Simulation summary

Q: What does DFT-PBEsol give for cubic Fr2TlInBr6 in Fm-3m?
A: The computed band gap is 1.42 eV.

Task: estimate the DD-r2SCANH result for tetragonal Be2SSe in I-42d (P = 5 GPa).
Answer: computed band gap 4.11 eV

Task: estimate the sX-LDA result for Mo4Pt3Ir in Cmm2.
Answer: computed band gap 0.00 eV

Task: estimate the DFT-HSE06 result for hexagonal Sc3CoAl3Si2 in P-62m.
Answer: computed band gap 0.00 eV

Task: estimate the DFT-PBEsol result for ZrW2C in P63/mmc.
Answer: computed band gap 0.00 eV

Q: What does DFT-HSE06 give for monoclinic Ba3Te in C2/m?
A: The computed band gap is 0.00 eV.

Task: estimate the OFR2 result for β-cristobalite AlPO4.
Answer: computed band gap 5.35 eV
When AlPO4 (phase not stated) is measured, the optical gap is 8.1 eV.

Q: What does RS-DDH give for monoclinic CaMgAsO4F in C2/c (P = 8 GPa)?
A: The computed band gap is 8.35 eV.

Q: What does HISS give for orthorhombic NbWRuCu in Pmm2?
A: The computed band gap is 0.00 eV.

Task: estimate the r2SCAN+D3(BJ) result for BiSc3Se6 in Pm.
Answer: computed band gap 1.52 eV

Q: What does DFT-HSE06 give for tetragonal K2HgSnSe4 in I-42m (ε_biax = -1.5% in the (001) plane)?
A: The computed band gap is 2.40 eV.
Experimentally, unstrained K2HgSnSe4 (tetragonal) has a band gap of 2.01 eV.

Task: estimate the LDA (VWN) result for monoclinic Hf2Mo in C2/m.
Answer: computed band gap 0.00 eV

Q: What does DFT-HSE06 give for rhombohedral AlB3As4 in R3m?
A: The computed band gap is 0.62 eV.

Task: estimate the DD-r2SCANH result for trigonal V4IBr7 in P3m1 (remark: not the ground state).
Answer: computed band gap 4.45 eV

Q: What does HSEsol give for orthorhombic GaAl3N4 in Amm2 (ε_biax = -0.5% in the (001) plane)?
A: The computed band gap is 4.28 eV.
In experiments on Al0.75Ga0.25N (alloy, wurtzite, P63mc), the band gap is 5.25 eV (film, 300 K, deep-UV photoluminescence).

Task: estimate the DFT-HSE06 result for KGaSi in P-6m2.
Answer: computed band gap 0.54 eV

Q: What does HSEsol give for loellingite FeAs2 (P = 4 GPa) (remark: doubtful: the k-points may have missed a band edge, or a crossing of bands)?
A: The computed band gap is 1.21 eV.
Measurements on FeAs2 (marcasite, Pnnm) at ambient pressure find a band gap of 0.2 eV (single crystal, electrical resistivity).

Task: estimate the DFT-HSE06 result for NaAu2Cl3 in I4/mmm (remark: doubtful: it relaxed to a cell whose proportions differ from the given one's by over 8%).
Answer: computed band gap 2.64 eV

Task: estimate the HISS result for rhombohedral In4GaN5 in R3m.
Answer: computed band gap 1.40 eV
As measured, Ga0.2In0.8N (alloy, P63mc) has a band gap of 0.98 eV (film, 10 K, photoluminescence).

Q: What does DD-PBE0 give for K2PtSe2 in Immm?
A: The computed band gap is 2.21 eV.

Task: estimate the DFT-HSE06 result for CsBeBrCl2 in Cc.
Answer: computed band gap 6.42 eV

Task: estimate the WC result for tetragonal ScZrSi2As2 in P4mm.
Answer: computed band gap 0.00 eV

Q: What does DFT (LDA) give for RbKAlF5 in Pmmm (+1.5% shear strain between [010] and [100])?
A: The computed band gap is 6.54 eV.

Task: estimate the DFT-HSE06 result for Pb3HgTe4 in P4/mmm.
Answer: computed band gap 0.00 eV